Compound, Symmetry, System, Method, Remark, Result, experiment
antifluorite magnesium silicide, -, -, TM, -, volume 20.7 Å³ per atom, volume 21.22 Å³/atom (diffraction)
HgPdZr₄, P4/mmm, -, r2SCAN meta-GGA, without LO-TO splitting, highest zone-center phonon 214 cm⁻¹, -
ordered Zn₀.₅Hg₀.₅Se, P3m1, -, SevenNet-l3i5 (machine-learned potential), -, lowest optical phonon at the zone centre (negative if imaginary) 20.74 cm⁻¹, -
Sr₃AsBr₃, Pm3̄m, -, HSE06 hybrid DFT, -, density 3.900 g/cm³; mean distance to the nearest neighbour 3.132 Å; lattice constant a 6.265 Å; mean distance from the As site to its 6 nearest neighbours 3.132 Å, -
PtZn2, I4/mmm, -, HSE06 hybrid DFT, doubtful: it includes the strain energy of another functional's geometry, formation energy -0.43 eV per atom, -
brookite titanium dioxide, -, +6.75% shear strain between [100] and [001], HSE06 hybrid DFT, -, lowest optical phonon at the zone centre (negative if imaginary) 99.16 cm⁻¹, -
germanium diselenide, I4₁/amd, -, DFT-LDA, -, lowest optical phonon at the zone centre (negative if imaginary) 31.98 cm⁻¹, -
Pb₃Ga₂La₄Ge₃, C2, -, r²SCAN+SOC, doubtful: it includes the strain energy of another functional's geometry, formation energy -0.64 eV per atom, -
Ru10SiGe, C2/m, -, r2SCAN meta-GGA, -, volume 13.6 Å³ per atom, -
MoCuNi2, Pmm2, -, r2SCAN meta-GGA, -, density 9.578 g/cm³; mean distance to the nearest neighbour 2.519 Å; lattice constant a 2.532 Å; lattice constant b 4.226 Å; lattice constant c 4.486 Å; mean distance from the Cu site to its 12 nearest neighbours 2.571 Å, -
Na2O, Fm-3m, -, mBJ, -, calculated band gap 5.11 eV, -
zincblende magnesium sulfide, -, -, DFT (PBEsol), -, mean electronic relative permittivity 4.119; long-wavelength refractive index (mean over directions) 2.029; birefringence (extraordinary less ordinary index) 0.000, "MgS (Fm-3m): refractive index 2.271 (at 589 nm, 298 K); MgS (rock salt, Fm-3m): electronic permittivity 5.1"
YLa₃B₄S₁₂, Pm, -, DFT (PBEsol), -, electron effective mass 1.63 electron masses, -
AuNiTi₂, P4mm, +2.4% biaxial strain in the (100) plane, HSE06 hybrid DFT, -, "density of states within about 0.2 eV of the Fermi level 0.494 states/eV per atom; mean Fermi velocity 4.225 10⁵ m/s; energy relative to the unstrained cell 10.51 meV/atom; mean in-plane stress, positive in tension 4.639 GPa", -
NbKSe₂, P6₃/mmc, -, r2SCAN meta-GGA, -, formation energy -1.18 eV per atom, -
aluminum sulfide, Pbcn, on the lattice of Ga2S3, evGW0@r²SCAN, -, calculated band gap 3.95 eV, unstrained Al2S3 (P61): band gap 4.1 eV